Simulation summary

formula, symmetry, measured, theory, bulk modulus [GPa]
Ta₃Mo₅ intermetallic, Immm, -, DFT-r2SCAN, 249
calcium magnesium germanide (CaMg₄Ge₃), P4/mmm, -, DFT-r2SCAN, 55
wolframite InTaO4, P2/c, "bulk modulus 179 GPa (powder, X-ray diffraction under pressure)", DFT-r2SCAN, 190
Ti₈C₄O₃, C2/m, -, DFT-r2SCAN, 223
Sc₄MnZn₃ intermetallic, P4/mmm, -, DFT-r2SCAN, 77
Cu3RhO6, R3, -, DFT-r2SCAN, 210
ScMgZnGa intermetallic, F-43m, -, DFT-r2SCAN, 72
La₃Ru intermetallic, Pnma, -, DFT-r2SCAN, 38
L12 YPd₃, Pm-3m, -, DFT-r2SCAN, 138
AgSeO₄, C2/c, -, DFT-r2SCAN, 20
AgAsOSe, P2₁, -, DFT-r2SCAN, 23
Sr₃Cu₄Zn₄ intermetallic, Immm, -, DFT-r2SCAN, 53
LaMgRu2Ge2, P4mm, -, DFT-r2SCAN, 92
CuNiSeS, R3m, -, DFT-r2SCAN, 77
SrTa2O3(PO4)2, R-3m, -, DFT-r2SCAN, 95
AgGaSnTe4, I-4, -, r2SCAN+rVV10, 30
magnesium platinum germanide (Mg₂PtGe₂), C2/m, -, DFT-r2SCAN, 90
Th₃Bi₄ intermetallic, I-43d, -, r2SCAN+rVV10, 77
holmium cobalt antimonide (Ho₅CoSb₂), Pnma, -, r2SCAN+rVV10, 67
Ba3Au4, Immm, -, DFT-r2SCAN, 38
Nb₄Sn₃ intermetallic, I4/mmm, -, DFT-r2SCAN, 146
BaSrO2, P4/mmm, -, DFT-r2SCAN, 83
VFe₄Ir intermetallic, C2/m, -, DFT-r2SCAN, 187
Y₅RhAu₄ intermetallic, P4/mmm, -, DFT-r2SCAN, 99